| Compound | Symmetry | System | Theory | Remark | Result | expt. |
|---|---|---|---|---|---|---|
| indium monotelluride | - | freestanding sheet, bilayer, parallel stacking, Te above a hollow site | r2SCAN | doubtful | electron affinity (EA) 3.92 eV | - |
| monoclinic Al₂VTaSc₂As₂ | Pm, #6 | SL with (m, n) = (2, 2) | PBE | - | cell volume per atom 17.3 A^3/atom | - |
| NaLiTaNbO6 | R3 | 1 + 1 superlattice | SevenNet-0 (machine-learned potential) | - | cell volume per atom 11.8 A^3/atom | - |
| NbSSe | - | freestanding sheet, bilayer, parallel stacking, Se above a hollow site | PBE+D3(BJ) | doubtful | electron work function 5.85 eV | - |
| BiSnSbS₄ | - | freestanding sheet, bilayer, 180° twist, S on top of S | rev-vdW-DF2 | doubtful | electron affinity (EA) 5.34 eV | - |
| hexagonal ReWSe₄ | P6̄m2, #187 | - | LDA | - | formation energy per atom -0.36 eV/atom | - |
| tetragonal SnZnSbAs | P4̄, #81 | SL with (m, n) = (2, 2) | PET-MAD-S 1.6 (machine-learned potential) | - | cell volume per atom 28.2 A^3/atom | - |
| MnFeW2Si4 | Pmm2 | 1 + 1 superlattice | PBEsol | - | average distance between Fe and its 7 nearest neighbours 2.484 angstrom | - |
| SrCaCo2O4 | P4/mmm | 2 + 2 superlattice | PBE | - | density of electronic states g(E) within roughly 0.4 eV on either side of the Fermi level 0.669 states/eV per atom; electron spin polarization in an energy window around EF -73.46 %; maximum spin magnetic moment on a single atom 1.847 Bohr magnetons | - |
| tetragonal NiCoMn | I4mm, #107 | - | PBEsol | doubtful | density of electronic states g(E) within roughly 0.4 eV on either side of the Fermi level 1.464 states/eV per atom | - |
| cubic perovskite lanthanum scandate | Pm3̄m, #221 | - | PBE | - | conduction-band effective mass 0.88 m_0 | - |
| triclinic ZrBr₂Cl₂ | P1̄, #2 | SL with (m, n) = (1, 1) | PET-OMAD-S+D3(BJ) (machine-learned potential) | - | cell volume per atom 27.9 A^3/atom | - |
| CoNiCu | Imm2 | - | LDA | doubtful: it includes the strain energy of another functional's geometry | formation energy per atom 0.10 eV/atom | - |
| cubic strontium titanate | Pm3̄m, #221 | - | r2SCAN | - | conduction-band effective mass 0.60 m_0 | electron mass 1.5 mₑ (a cyclotron mass, at a low temperature, by quantum oscillations, on electron-doped single crystals) |
| hexagonal SnCuLa | P6₃/mmc, #194 | - | SevenNet-0 (machine-learned potential) | - | formation energy per atom -0.61 eV/atom | - |
| tetragonal rubidium niobate | P4mm, #99 | - | SCAN | doubtful | conduction-band effective mass 0.53 m_0 | - |
| Sn2Ge2SeSTe2 | Pm | 1 + 1 superlattice | r2SCAN | - | theoretical electronic band gap 0.47 eV | - |
| tetragonal SnTiSr₂O₆ | P4/mmm, #123 | - | LDA | doubtful | conduction-band effective mass 0.61 m_0 | - |
| orthorhombic NiCoHf | Imma, #74 | SL with (m, n) = (1, 1) | PET-OMat-S (machine-learned potential) | - | formation energy per atom -0.42 eV/atom | - |
| orthorhombic Co₂NiMnY₂ | Pmma, #51 | SL with (m, n) = (1, 1) | PBE | doubtful: it includes the strain energy of another functional's geometry | formation energy per atom -0.17 eV/atom | - |
| Ga4P2SbAs | Cm | 1 + 1 superlattice | PET-OMAD-S (machine-learned potential) | - | cell volume per atom 22.7 A^3/atom | - |
| orthorhombic ordered Hf₀.₂₅Zr₀.₇₅C | Cmmm, #65 | - | r2SCAN | - | formation energy per atom -1.10 eV/atom | - |
| tetragonal Cu₂AgNi | P4/mmm, #123 | - | SevenNet-0 (machine-learned potential) | - | Hill-averaged shear modulus GH 33.53 GPa; Hill Young's modulus EH 92.95 GPa; stiffness matrix element C11 176.7 GPa; stiffness matrix element C12 122.0 GPa; stiffness matrix element C13 122.0 GPa; stiffness matrix element C33 147.8 GPa | - |
| ScInO3 | P-3m1 | 2 + 2 superlattice | MACE-MPA-0 (machine-learned potential) | - | cell volume per atom 12.1 A^3/atom | - |